Calculated properties

| Formula | Space group | System | Functional | Remark | Result | measured |
|---|---|---|---|---|---|---|
| tetragonal BaCuSeF | P4/nmm, No. 129 | - | an optimally tuned hybrid with spin-orbit coupling | - | computed bandgap energy 2.9 eV | optical gap 3.0 eV (at about 300 K) |
| orthorhombic Sr15MgSc32O64 | Fmm2, No. 42 | - | HSE06 hybrid DFT | - | computed bandgap energy 4.5 eV | - |
| monoclinic Ag24NiSb7O32 | C2, No. 5 | - | r2SCAN meta-GGA | - | B_0 102 GPa | - |
| orthorhombic TaVNi | Amm2, No. 38 | - | r2SCAN meta-GGA | - | theoretical density 11.71 g/cm^3; formation energy with respect to competing phases 12 meV/atom; E_coh 5.98 eV/atom; density of states at the Fermi energy 0.86 per eV per atom | - |
| monoclinic K16TiSi7Se8S16 | Cm, No. 8 | - | r²SCAN+rVV10 | - | volume 28 Å3/atom | - |
| rhombohedral GdBN2 | R-3c, No. 167 | (01-12)-oriented surface | band alignment (HSE06, as a correction to r²SCAN+rVV10) | about 1.5 eV less on a face of like energy | HSE06 conduction band offset relative to InP for the most stable surface 3.54 eV | - |
| tetragonal Sr2Au2Hg | P4/mbm, No. 127 | - | r²SCAN+rVV10 | - | theoretical density 9.36 g/cm^3; formation energy with respect to competing phases 16 meV/atom; E_coh 3.15 eV/atom; density of states at the Fermi energy 0.57 per eV per atom | - |
| HfSe | P4/nmm | - | r2SCAN meta-GGA | - | magnetization M 0.0 μB/atom | - |
| SrH(OH) | P4/nmm | (211) surface | r2SCAN meta-GGA | - | γ_surf 0.5 J/m² | - |
| orthorhombic Dy2Co2Ga | Immm, No. 71 | no spin | r2SCAN meta-GGA | - | ΔH_f -0.3 eV/atom | - |
| monoclinic CsSb3O8 | C2/c, No. 15 | - | r2SCAN meta-GGA | - | volume 19 Å3/atom | - |
| tetragonal Mo4N3 | I4/mmm, No. 139 | - | r2SCAN meta-GGA | - | computed bandgap energy 0.0 eV | - |
| trigonal TmAgTe2 | P-3m1, No. 164 | (0001)-oriented surface | r²SCAN+rVV10 | - | γ_surf 0.6 J/m² | - |
| tetragonal Hf4Fe4Ge7 | I4/mmm, No. 139 | - | r2SCAN meta-GGA | - | volume 15 Å3/atom | - |
| orthorhombic SrPtZn | Cmcm, No. 63 | (011)-oriented surface | r2SCAN meta-GGA | - | work function φ 2.9 eV | - |
| monoclinic Hf2CoSi2 | C2/m, No. 12 | - | r2SCAN meta-GGA | - | theoretical density 10.16 g/cm^3; formation energy with respect to competing phases -10 meV/atom; E_coh 6.20 eV/atom; density of states at the Fermi energy 0.33 per eV per atom | - |
| Cu3PS4 | P-43m | no spin | r2SCAN meta-GGA | - | computed bandgap energy 0.8 eV | - |
| Pt15Sc16GeO56 | R-3m | - | r2SCAN meta-GGA | - | volume 11 Å3/atom | - |
| MnO2 | I4/m | - | r²SCAN+U | - | elongation ratio of the Wulff shape 1.63; flatness of the crystal's equilibrium form 1; surface area fraction of the dominant form on the equilibrium crystal shape 38 %; mean specific surface energy of the Wulff polyhedron 1.16 J/m²; E_f of a 5 nm nanoparticle -1.720 eV/atom; equilibrium morphology sphericity 0.90 | - |
| hexagonal Ca3Nb3B12F | P-62m, No. 189 | no spin | r2SCAN meta-GGA | - | ΔH_f -0.7 eV/atom | - |
| Bi5Ru2O12 | C2/m | - | r²SCAN+rVV10 | with spin-orbit coupling | formation energy with respect to competing phases 43 meV/atom | - |
| tetragonal CO2 (carbon dioxide) | P42/mnm, No. 136 | - | rev-vdW-DF2 | - | ΔH_f -1.4 eV/atom | - |
| cubic LaRh4Bi12 | Im-3, No. 204 | - | r²SCAN+rVV10 | - | magnetization M 0.0 μB/atom | - |
| orthorhombic SrSc2S4 | Pnma, No. 62 | - | r2SCAN meta-GGA | - | ΔH_f -2.3 eV/atom | - |
| orthorhombic Ba2CdAs2 | Ibam, No. 72 | neutral V_{Cd} center, Cd-rich | r²SCAN+rVV10 | - | energy of formation 1.5 eV | - |
| orthorhombic Ho2Ni2Al | Immm, No. 71 | - | r2SCAN meta-GGA | - | theoretical density 8.66 g/cm^3; formation energy with respect to competing phases -10 meV/atom; density of states at the Fermi energy 0.55 per eV per atom | - |
| cubic Au2S (aurous sulfide) | Pn-3m, No. 224 | (211)-oriented surface | r2SCAN meta-GGA | - | γ_surf 0.6 J/m² | - |
| tetragonal YPd5Sn | P4/mmm, No. 123 | - | r2SCAN meta-GGA | - | magnetization M 0.0 μB/atom | - |
| monoclinic Sr8CrHf7N16 | C2/m, No. 12 | (13-1)-oriented surface | r2SCAN meta-GGA | - | γ_surf 0.8 J/m² | - |
| LiAg23S8F8 | P1 | (010) surface | r2SCAN meta-GGA | perhaps lowered by a distortion | γ_surf 0.4 J/m² | - |
| PrZnAsO | P4/nmm | - | r²SCAN+rVV10 | 4f levels left out | computed bandgap energy 1.1 eV | band gap 1.9 eV (optical) |
| triclinic Y16PdAl15O48 | P-1, No. 2 | - | DFT (PBEsol) | - | theoretical density 5.47 g/cm^3; formation energy with respect to competing phases 20 meV/atom | - |